First-principles data

| compound | symmetry | functional | remark | result | lab value |
|---|---|---|---|---|---|
| Li2MgBi | F-43m | r2SCAN meta-GGA | - | maximum local magnetic moment 0.19 μ_B; saturation magnetization 0.10 T; spin polarization ratio at the Fermi energy (absolute value) 11 %; energy of the lowest non-ferromagnetic order relative to the ferromagnetic state 15 meV per magnetic atom | - |
| cubic Li6PdBr6Cl2 | Fm-3m, No. 225 | r2SCAN meta-GGA | - | maximum local magnetic moment 1.13 μ_B; saturation magnetization 0.00 T; energy of the lowest non-ferromagnetic order relative to the ferromagnetic state -33 meV per magnetic atom | - |
| monoclinic CsCrV2O7 | P2/c, No. 13 | r2SCAN+U | the magnetic order is undecided | maximum local magnetic moment 2.38 μ_B; saturation magnetization 0.24 T; energy of the lowest non-ferromagnetic order relative to the ferromagnetic state 0.0 meV per magnetic atom | - |
| trigonal CaY2H4 | P-3m1, No. 164 | r2SCAN meta-GGA | - | maximum local magnetic moment 0.14 μ_B; saturation magnetization 0.18 T; spin polarization ratio at the Fermi energy (absolute value) 23 %; energy of the lowest non-ferromagnetic order relative to the ferromagnetic state 125 meV per magnetic atom | - |
| tetragonal AgMgO2 | I4/mcm, No. 140 | r2SCAN meta-GGA | - | maximum local magnetic moment 0.19 μ_B; saturation magnetization 0.00 T; energy of the lowest non-ferromagnetic order relative to the ferromagnetic state -11 meV per magnetic atom | - |
| tetragonal RuVO4 | I41md, No. 109 | r2SCAN+U | - | maximum local magnetic moment 0.97 μ_B; saturation magnetization 0.20 T; spin polarization ratio at the Fermi energy (absolute value) 46 %; energy of the lowest non-ferromagnetic order relative to the ferromagnetic state -43.6 meV per magnetic atom | - |
| orthorhombic MnCrO4 | Cmmm, No. 65 | r2SCAN+U | the magnetic order is undecided | maximum local magnetic moment 2.66 μ_B; saturation magnetization 1.03 T; energy of the lowest non-ferromagnetic order relative to the ferromagnetic state 0.0 meV per magnetic atom | Mn0.5Cr0.5O2 (alloy, orthorhombically distorted rutile, CaCl2 type, Pnnm): saturation moment per atom = 0.107 μB |
| MnOF | Cmmm | r2SCAN+rVV10 | - | maximum local magnetic moment 3.23 μ_B; saturation magnetization 0.00 T; energy of the lowest non-ferromagnetic order relative to the ferromagnetic state -57 meV per magnetic atom | - |
| orthorhombic CaLaCrO4 | Aem2, No. 39 | r2SCAN meta-GGA | - | maximum local magnetic moment 2.27 μ_B; saturation magnetization 0.00 T; energy of the lowest non-ferromagnetic order relative to the ferromagnetic state -105 meV per magnetic atom | - |
| trigonal MnFeSb2 | P-3m1, No. 164 | DFT (PBE) | - | maximum local magnetic moment 3.06 μ_B; saturation magnetization 0.54 T; spin polarization ratio at the Fermi energy (absolute value) 20 %; energy of the lowest non-ferromagnetic order relative to the ferromagnetic state 10 meV per magnetic atom | - |
| tetragonal BaTcCl6 | I-4, No. 82 | r2SCAN+rVV10 | - | maximum local magnetic moment 2.04 μ_B; saturation magnetization 0.00 T; energy of the lowest non-ferromagnetic order relative to the ferromagnetic state -9.7 meV per magnetic atom | - |
| tetragonal Sr2FeWO6 | P4cc, No. 103 | r2SCAN+U | - | maximum local magnetic moment 3.36 μ_B; saturation magnetization 0.00 T; energy of the lowest non-ferromagnetic order relative to the ferromagnetic state -46 meV per magnetic atom | Sr2FeWO6 (P21/c): ordered moment = 3.86 μB (for Fe, 10 K, neutron powder diffraction) |
| rhombohedral U2BN | R-3m, No. 166 | r2SCAN meta-GGA | - | maximum local magnetic moment 1.67 μ_B; saturation magnetization 0.00 T; spin polarization ratio at the Fermi energy (absolute value) 0.0 %; energy of the lowest non-ferromagnetic order relative to the ferromagnetic state -23 meV per magnetic atom | - |
| orthorhombic Cr2O3 | Immm, No. 71 | r2SCAN+U | - | maximum local magnetic moment 2.43 μ_B; saturation magnetization 0.00 T; energy of the lowest non-ferromagnetic order relative to the ferromagnetic state -62 meV per magnetic atom | Cr2O3 (R-3c): ordered moment = 2.76 μB (for Cr, extrapolated to 0 K) |
| rhombohedral CaVF6 | R-3, No. 148 | r2SCAN+U | the magnetic order is undecided | maximum local magnetic moment 0.79 μ_B; saturation magnetization 0.10 T; energy of the lowest non-ferromagnetic order relative to the ferromagnetic state 0.0 meV per magnetic atom | - |
| triclinic Fe3Ti5O12 | P1, No. 1 | r2SCAN+U | the magnetic order is undecided | maximum local magnetic moment 3.41 μ_B; saturation magnetization 0.11 T; energy of the lowest non-ferromagnetic order relative to the ferromagnetic state -13.6 meV per magnetic atom | - |
| orthorhombic KVI3 | Fddd, No. 70 | r2SCAN+U+rVV10 | - | maximum local magnetic moment 2.73 μ_B; saturation magnetization 0.18 T; energy of the lowest non-ferromagnetic order relative to the ferromagnetic state 5 meV per magnetic atom | - |
| cubic Mn3Si | Pm-3n, No. 223 | r2SCAN meta-GGA | the magnetic order is undecided | maximum local magnetic moment 2.92 μ_B; saturation magnetization 0.00 T; spin polarization ratio at the Fermi energy (absolute value) 0.0 %; energy of the lowest non-ferromagnetic order relative to the ferromagnetic state -180 meV per magnetic atom | Mn3Si (D0_3, Fm-3m): ordered moment = 0.19 μB (for Mn, 4.2 K, B/D sites) |
| monoclinic CrVF4 | C2/m, No. 12 | r2SCAN+U | - | maximum local magnetic moment 3.10 μ_B; saturation magnetization 0.15 T; energy of the lowest non-ferromagnetic order relative to the ferromagnetic state -0.6 meV per magnetic atom | - |
| rhombohedral Mn2(CO3)(SO3) | R3, No. 146 | r2SCAN+U | - | maximum local magnetic moment 4.35 μ_B; saturation magnetization 0.00 T; energy of the lowest non-ferromagnetic order relative to the ferromagnetic state -12.8 meV per magnetic atom | - |
| cubic NpIr3 | Pm-3m, No. 221 | r2SCAN meta-GGA | - | maximum local magnetic moment 2.60 μ_B; saturation magnetization 0.00 T; spin polarization ratio at the Fermi energy (absolute value) 0.0 %; energy of the lowest non-ferromagnetic order relative to the ferromagnetic state -37 meV per magnetic atom | - |
| tetragonal Gd2Pd2Bi | P4/mbm, No. 127 | r2SCAN meta-GGA | - | maximum local magnetic moment 7.08 μ_B; saturation magnetization 0.00 T; spin polarization ratio at the Fermi energy (absolute value) 0.0 %; energy of the lowest non-ferromagnetic order relative to the ferromagnetic state -1 meV per magnetic atom | - |
| rhombohedral NiMn2GeO6 | R3, No. 146 | r2SCAN+U | - | maximum local magnetic moment 4.05 μ_B; saturation magnetization 0.72 T; energy of the lowest non-ferromagnetic order relative to the ferromagnetic state -26.8 meV per magnetic atom | - |
| orthorhombic Rb2LiFeMo3O12 | Pnma, No. 62 | r2SCAN+U | - | maximum local magnetic moment 4.01 μ_B; saturation magnetization 0.00 T; energy of the lowest non-ferromagnetic order relative to the ferromagnetic state -1 meV per magnetic atom | - |